Simulation summary

ordered GaP₀.₅Sb₀.₂₅As₀.₂₅ in Cm, #8, -1.2% biaxial strain parallel to (001) by PW91 (remark: doubtful: the gap is so narrow that the bands may be crossed or inverted) → computed smallest valence-to-conduction band gap at the same k-point 0.120 eV
CuRhAl2 in P4/mmm by PET-OMat-S (machine-learned potential) → frequency of the lowest Γ-point optical mode (negative values denote imaginary frequencies) 85.04 1/cm
ordered In₀.₂₅Ga₀.₇₅N in P4̄m2, #115, +1.2% biaxial strain parallel to (001) by SevenNet-l3i5 (machine-learned potential) → frequency of the lowest Γ-point optical mode (negative values denote imaginary frequencies) 109.8 1/cm
Sr₂TiSnO₆ in Fm3̄m, #225, +2% biaxial strain parallel to (001) by PBEsol → mean atomic volume 13 Å^3/atom
ordered Ga₁.₅Al₀.₅O₃ in Cm, #8, ε = +1.6% along [010], all other strain components zero by PBE → mean nearest-neighbour distance 1.884 angstrom, shortest bond length from O to its first coordination sphere 1.859 angstrom, maximum first-shell bond length around oxygen 2.122 angstrom
ordered PbS₀.₂₅Se₀.₂₅Te₀.₅ in P2/m, #10 by PET-OMat-S (machine-learned potential) → VRH shear modulus G 21.60 GPa, polycrystalline Young's modulus (Hill) 55.51 GPa, Poisson's ratio (Voigt–Reuss–Hill average) 0.285, polycrystalline longitudinal elastic wave velocity vl 3.038 km/s, speed of sound (shear waves, polycrystal) 1.666 km/s, Debye temperature from elastic constants 174.4 K
rock-salt lead monoselenide, -1% biaxial strain parallel to (111) by PBEsol → frequency of the lowest Γ-point optical mode (negative values denote imaginary frequencies) 56.31 1/cm
CoAgCu₆ in P4/mmm, #123 by SevenNet-0 (machine-learned potential) → E_f 0.1 eV atom⁻¹
ordered Ta₀.₅Nb₀.₅Ru in P4/mmm, #123, -3.6% biaxial strain parallel to (001) by PET-OMat-S (machine-learned potential) → frequency of the lowest Γ-point optical mode (negative values denote imaginary frequencies) 98.12 1/cm
ordered Sc₀.₆In₀.₄N in R3̄m, #166, -0.75% biaxial strain parallel to (0001) by PBE → computed bandgap energy 1.2 eV
sodium metabismuthate in R3c, #161 by MACE-MPA-0+D3(BJ) (machine-learned potential) → bulk elastic modulus 100 GPa
Li₂CuGe in F4̄3m, #216 by AM05 → mean atomic volume 13 Å^3/atom
Ta₇WC₆Si₂ in Cm, #8, -1.6% [001] uniaxial strain by MACE-MPA-0 (machine-learned potential) → mean atomic volume 13 Å^3/atom
HfTi₂NiSi₄ in Pm, #6, +1.5% biaxial strain parallel to (100) by r2SCAN → DOS within ~0.2 eV of EF 0.538 states/eV per atom, energy relative to the unstrained structure 4.246 meV/atom, average in-plane stress (tensile positive) 3.094 GPa
VTiCN in P4/mmm, #123, +2% [001] uniaxial strain by PBEsol → mean atomic volume 9 Å^3/atom
ordered Hf₀.₂Ti₀.₈Se₂ in P3̄m1, #164, -0.75% [11̄00] uniaxial strain by PBE+D3(BJ) → average lateral strain 0.142 %
germanium(II) selenide, two-dimensional (2D) nanosheet, biaxially strained in plane by +1.5% by HSE06 → computed smallest valence-to-conduction band gap at the same k-point 1.490 eV
Rb₄Si₂GeCS₂ in Cm, #8, +0.8% [100] uniaxial strain by PET-OMAD-S (machine-learned potential) → mean atomic volume 27 Å^3/atom
ordered W₀.₇₅Mo₀.₂₅Se₂ in Imm2, #44, +1% biaxial strain parallel to (010) by PBE+D3(BJ) → lattice constant a 3.313 angstrom, lattice constant b 25.44 angstrom, lattice parameter c 5.739 angstrom, D_calc 8.782 g cm⁻³, mean nearest-neighbour distance 2.540 angstrom, shortest bond length from W to its first coordination sphere 2.535 angstrom
molybdenum in Im3̄m, #229 by LDA → elastic stiffness c44 105.2 GPa, Poisson's ratio (Voigt–Reuss–Hill average) 0.313, polycrystalline longitudinal elastic wave velocity vl 6.604 km/s, speed of sound (shear waves, polycrystal) 3.448 km/s, Debye temperature from elastic constants 464.4 K [experiment: C44 111 GPa (single crystal, 298 K), Poisson's ratio 0.293 (bcc), longitudinal speed of sound 6485 m/s (bcc, polycrystal), transverse speed of sound 3.348 km/s (sample density 10.09 g/cm3), Debye temperature 450 K (compiled low-temperature limit)]
Ga in I-43d, -0.8% uniaxial strain along [111] by PET-OMat-S (machine-learned potential) → energy relative to the unstrained structure -3.950 meV/atom, stress along the uniaxial loading direction (positive for tension) 0.851 GPa
Cu₂InScO₄ in P3̄1m, #162, +1.5% [0001] uniaxial strain by PBE → average lateral strain -0.587 %
ordered Sn₀.₂Si₀.₈C in P3m1, #156, shear strain of +1.12% between the [11̄00] and [112̄0] directions by HSE06@PBE → computed bandgap energy 1.6 eV
WSe2, sheet, on the lattice of WS2 by HSE06@PBE → IP 5.1 eV
rutile vanadium(IV) oxide in P4₂/mnm, #136, shear strain of +2.25% between the [001] and [110] directions by LDA → DOS within ~0.2 eV of EF 0.620 states/eV per atom, degree of spin polarisation around EF 64.46 %, largest local magnetic moment (spin contribution) 0.756 μB
ordered PtNiGe₀.₅Si₁.₅ in Pm, #6, +0.75% [100] uniaxial strain by PBE → lattice constant a 5.493 angstrom, lattice constant b 3.492 angstrom, lattice parameter c 5.931 angstrom, D_calc 9.700 g cm⁻³, mean nearest-neighbour distance 2.350 angstrom, shortest bond length from Ni to its first coordination sphere 2.323 angstrom
HfSn₂SiO₈ in Pmmm, #47, -2% biaxial strain parallel to (001) by rSCAN → conduction-band effective mass 0.35 m_e
Pb₃SO₆ in Cmcm, #63 by HSE06@PBE → computed bandgap energy 3.8 eV
monoclinic HfO2 in P21/c by SevenNet-0+D3(BJ) (machine-learned potential) → E_f -3.7 eV atom⁻¹ [experiment: formation enthalpy -1145 kJ/mol (298 K, Barin thermochemical tables)]
Y₃GaP₄ in Pm3̄m, #221, at the lattice parameters of Y₃InP₄ by PET-MAD-S 1.6 (machine-learned potential) → VRH shear modulus G 43.69 GPa, polycrystalline Young's modulus (Hill) 109.8 GPa, elastic stiffness c11 170.4 GPa, elastic stiffness c12 27.34 GPa, elastic stiffness c44 31.05 GPa, Poisson's ratio (Voigt–Reuss–Hill average) 0.256
Mn2FeCo in P4mm, +0.75% biaxial strain in the (110) plane by PBEsol → computed bandgap energy 0.0 eV
Hf₃SnSSe₇, two-dimensional (2D) nanosheet by PBE → IP 5.8 eV